Simulation summary

ordered Al0.75In0.25Te in Pm-3m, no. 221 was studied in PET-OMAD-S (machine-learned potential), where its volume equals 25.5 Å3/atom.
Within LDA, ZnTe (biaxially strained by -0.5% in the (001) plane) is found to have a volume of 26.6 Å3/atom. Experiment gives unstrained ZnTe (F-43m) a volume of 28.22 Å³/atom (diffraction).
Si3C in P3m1, no. 156 (at 15 GPa) was studied in r2SCAN, where its volume equals 13.0 Å3/atom.
Co3RhRu2Ta2 in C2/m, no. 12 was studied in LDA, where its volume equals 12.8 Å3/atom.
Within vdW-DF-cx, Al2B2N2SbAs in Cm, no. 8 is found to have a volume of 13.7 Å3/atom.
Within LDA, BSe in R-3m, no. 166 (biaxially strained by +2% in the (0001) plane) is found to have a volume of 16.1 Å3/atom.
ZnCdAl3GaO8 in P-1 was studied in r2SCAN, where its volume equals 10.2 Å3/atom.
Pt3Rh in I4/mmm, no. 139 was studied in r2SCAN+rVV10, where its volume equals 14.8 Å3/atom.
VK3O4 in I-42m, no. 121 (biaxially strained by -1% in the (001) plane) was studied in LDA, where its volume equals 18.5 Å3/atom. In experiments on unstrained VK3O4 (I-42m), the volume is 17.82 Å³/atom (diffraction).
Within PBEsol, PdZr6Si2 in P-62m, no. 189 is found to have a volume of 19.4 Å3/atom.
Within PET-OMAD-S (machine-learned potential), L12 Al3Ti in Pm-3m, no. 221 is found to have a volume of 15.4 Å3/atom.
Al2ZnW in I-4m2, no. 119 was studied in HISS, where its volume equals 14.4 Å3/atom.
Al4P3Bi in R3m, no. 160 was studied in r2SCAN+SOC, where its volume equals 22.9 Å3/atom.
Within rVV10, Ge2Bi2S2Te3 in R3m, no. 160 is found to have a volume of 30.0 Å3/atom.
B2PAs in I-42d, no. 122 was studied in r2SCAN, where its volume equals 12.6 Å3/atom.
AgYS2 in P2/m, no. 10 was studied in r2SCAN, where its volume equals 23.4 Å3/atom.
ZnNb2Hf2 in I4/mmm, no. 139 was studied in OFR2, where its volume equals 18.4 Å3/atom.
InGa4AsBi4 in R3m, no. 160 was studied in PBEsol, where its volume equals 31.0 Å3/atom.
Ti6PdSn2 in P-62m was studied in HSE06, where its volume equals 17.8 Å3/atom.
Within PET-MAD-S 1.6 (machine-learned potential), TiMoCSi in Pmm2 is found to have a volume of 13.2 Å3/atom.
Within r2SCAN, Zn2Hg3SeTe4 in R3m, no. 160 is found to have a volume of 31.4 Å3/atom.
Within r2SCAN, PbZn2CdSe2Te2 in Cm (remark: doubtful: this method may have relaxed the cell to another structure than the given one) is found to have a volume of 29.3 Å3/atom.
Within SevenNet-l3i5 (machine-learned potential), Ga2Pd2Lu in I4/mmm, no. 139 is found to have a volume of 18.5 Å3/atom.
Within HISS, La2PtCuC in P4/mmm is found to have a volume of 22.3 Å3/atom.
Within MACE-MPA-0 (machine-learned potential), LiRb2SbCl6 in Fm-3m, no. 225 is found to have a volume of 29.1 Å3/atom.
AlGaZnSeS2Te in P1, no. 1 was studied in HSE06, where its volume equals 24.4 Å3/atom.
Within optB88-vdW, Pd3Mg2Sb in P-3m1, no. 164 is found to have a volume of 17.0 Å3/atom.
HgCd4Se4Te in Imm2 was studied in r2SCAN, where its volume equals 30.2 Å3/atom.
Zr2In2Ag2Te5Se in Pm, no. 6 was studied in r2SCAN, where its volume equals 29.4 Å3/atom.
ordered Sn0.5Si0.25Ge0.25 in Imm2, no. 44 was studied in HSE12, where its volume equals 27.7 Å3/atom.
Co2NbTaSi2 in P-4m2, no. 115 (biaxially strained by +0.75% in the (001) plane) was studied in r2SCAN+rVV10, where its volume equals 14.7 Å3/atom.
Hf2Ge in I4/mcm, no. 140 was studied in OFR2, where its volume equals 18.8 Å3/atom.